Computed values

TiSF₂ (P4/mmm, No. 123), using the HfSF₂ cell parameters | r2SCAN meta-GGA | bulk modulus: 45 GPa
wurtzite zinc selenide (P6₃mc, No. 186) | HSE03 | calculated band gap: 2.4 eV [expt.: band gap = 2.8 eV (wurtzite)]
C40 chromium disilicide, ε_biax = -2.25% in the (0001) plane, all other strains zero | GW (G0W0@PBE) | calculated band gap: 0.5 eV [expt.: unstrained CrSi2 (P6222): band gap = 0.35 eV]
Sb₂STe₂, isolated sheet | DFT (PBE) | calculated smallest direct gap: 0.782 eV
wurtzite gallium nitride (P6₃mc, No. 186), ε_biax = +2% in the (0001) plane, all other strains zero | r2SCAN meta-GGA | static dielectric constant κ: 11 [expt.: unstrained GaN (P63mc): static permittivity = 9 (300 K)]
AlB₅N₆ (Cm, No. 8), at p = 8 GPa | GFN1-xTB (tight binding) | atomic volume: 7 Å³ per atom
GeHgSTe (P4/mmm) | PET-MAD-S 1.6 (machine-learned potential) | lowest zone-center optical phonon frequency (negative if imaginary): -216.0 cm⁻¹
GaInPSb (C2/m, No. 12), using the GaInAsSb cell parameters | DFT-LDA | density of states N(E) averaged over approximately E_F ± 0.2 eV: 0.379 states/eV per atom | mean magnitude of the group velocity on the Fermi surface: 10.15 10⁵ m/s